Simulation summary

WHfS4 in P-3m1 was studied in rev-vdW-DF2, where its mean atomic volume equals 19.8 A^3/atom.
MoTeO$_6$ in Pmn2$_1$, No. 31 (under biaxial strain of -1.5% in the (010) plane) was studied in rev-vdW-DF2 (remark: doubtful), where its density of states within about 0.4 eV of the Fermi energy equals 0.163 states/eV per atom.
ordered Cd$_{0.2}$Zn$_{0.8}$S in I$\bar{4}$m2, No. 119 (in the CdZn$_4$Se$_5$ lattice) was studied in LDA, where its avg. NN distance r$_{NN}$ equals 2.437 Å and its avg. NN distance at the S site (4 neighbors) equals 2.455 Å.
Within MACE-MPA-0+D3(BJ) (machine-learned potential), zirconium(IV) selenide in P$\bar{3}$m1, No. 164 is found to have a VRH shear modulus G of 23.36 GPa, a VRH Young's modulus of 55.70 GPa, a c$_{11}$ of 107.7 GPa, a c$_{12}$ of 13.81 GPa, a c$_{13}$ of 4.63 GPa and a c$_{33}$ of 40.98 GPa.
Within PBEsol, MgMn$_4$O$_8$ in R$\bar{3}$m, No. 166 is found to have a formation enthalpy of -1.88 eV/atom.
quartz (silicon(IV) oxide) in P3$_2$21, No. 154 was studied in PBEsol+D3(BJ), where its theoretical smallest direct gap equals 5.790 eV. Measurements on SiO2 (P42/mnm) find an optical gap of 8.75 eV (single crystal, 290 K, optical absorption threshold).
HfVO$_4$ in Pc, No. 7 (under biaxial strain of -3% in the (001) plane) was studied in r2SCAN, where its highest spin moment of any atom equals 0.998 Bohr magnetons and its half-trace of the in-plane stress tensor (compression negative) equals -12.45 GPa.
SrCaPb2O6 in P4/mmm was studied in PBEsol, where its formation enthalpy equals -1.61 eV/atom.